PBE run on YGaAlN3 (P21), +1.6% uniaxial strain along [010] finished: volume per atom = 13 Å³ per atom
rev-vdW-DF2 run on MgCuO2 (Cm, No. 8) finished: average nearest-neighbor distance at the 3-coordinate Cu site = 1.991 angstrom
AM05 run on As2SiO5 (Cmc21, No. 36), using the Sb2SiO5 cell parameters finished: computed minimum direct band gap = 3.184 eV
SevenNet-l3i5 (machine-learned potential) run on PtPdNi2Ge4 (Pm) finished: lowest optical-branch frequency at the BZ center (negative for an imaginary mode) = 73.75 1/cm
LDA run on Zn3S2Se (I-4m2, No. 119), -0.5% isotropic strain within the (001) plane finished: hole conductivity effective mass (directional harmonic mean) = 0.300 m₀, elastic strain energy = 0.290 meV/atom, half-trace of the in-plane stress tensor (compression negative) = -0.482 GPa
rev-vdW-DF2 run on ScB2N3 (C2/m, No. 12), using the AlB2N3 cell parameters (remark: doubtful: the cells may differ in a second way, such as a distortion that only some of them made, so their differences needn't come from the stated change) finished: computed bandgap = 1.4 eV
PBE+D2 run on ScGaAl2P4 (P4/mmm, No. 123) finished: N(E) within ~0.2 eV of EF = 0.286 states/eV per atom
PW91 run on MgS (P63mc, No. 186) finished: volume per atom = 24 Å³ per atom [measured: MgS (Fm-3m): volume = 17.61 Å³/atom (diffraction)]
PET-OMat-S (machine-learned potential) run on ordered Ta0.2Nb0.8C (R-3m, No. 166) finished: volume per atom = 11 Å³ per atom
LDA run on Zn3GeO4 (Cm, No. 8), using the Sn3GeO4 cell parameters (remark: doubtful) finished: N(E) within ~0.2 eV of EF = 0.081 states/eV per atom
rev-vdW-DF2 run on CdBi4Te7 (P-3m1) (remark: doubtful: the gap is so narrow that the bands may be inverted) finished: effective mass of electrons = 0.09 m₀
PBEsol run on ReSTe (F-43m) (remark: doubtful: the gap is so narrow that the bands may be crossed or inverted) finished: computed minimum direct band gap = 0.712 eV